MoCu6 [P-1, no. 2] | r2SCAN | V/N: 12.2 Å³/atom
ZrBe2C2 [P-3m1, no. 164] | r2SCAN | V/N: 9.4 Å³/atom
BiCuTiO4 [Pc, no. 7] | r2SCAN+rVV10 | V/N: 12.8 Å³/atom
MgV6O15 [Cm, no. 8] | r2SCAN | V/N: 12.1 Å³/atom
Mn2AlGe2 [Cmce, no. 64] | r2SCAN | V/N: 14.5 Å³/atom
PtSi2As4 [R-3] | r2SCAN+rVV10 | V/N: 20.9 Å³/atom
Li2BeO2 [Pmma, no. 51] | r2SCAN | V/N: 7.6 Å³/atom
SrAuSnF7 [Cmme, no. 67] | r2SCAN | V/N: 17.2 Å³/atom
NbSbSe4 [Cmc21, no. 36] | r2SCAN+rVV10 | V/N: 24.1 Å³/atom
Ta9B16N25 [P3, no. 143] | r2SCAN | V/N: 7.8 Å³/atom
CoZrRuO6 [P21/c, no. 14] | r2SCAN+U | V/N: 10.5 Å³/atom
perovskite sodium antimonate | r2SCAN | V/N: 11.3 Å³/atom; vs experiment: volume 11.21 Å³/atom (diffraction)
Na3PbS [R-3m, no. 166] | r2SCAN+rVV10 | V/N: 26.1 Å³/atom
TlSr4Hf12TaO32 [R-3, no. 148] | HSE06 | V/N: 12.6 Å³/atom
ScGa2N3 [R3m, no. 160] | r2SCAN | V/N: 11.7 Å³/atom
HfAl3Si [Cmcm, no. 63], without spin polarization | r2SCAN | V/N: 16.4 Å³/atom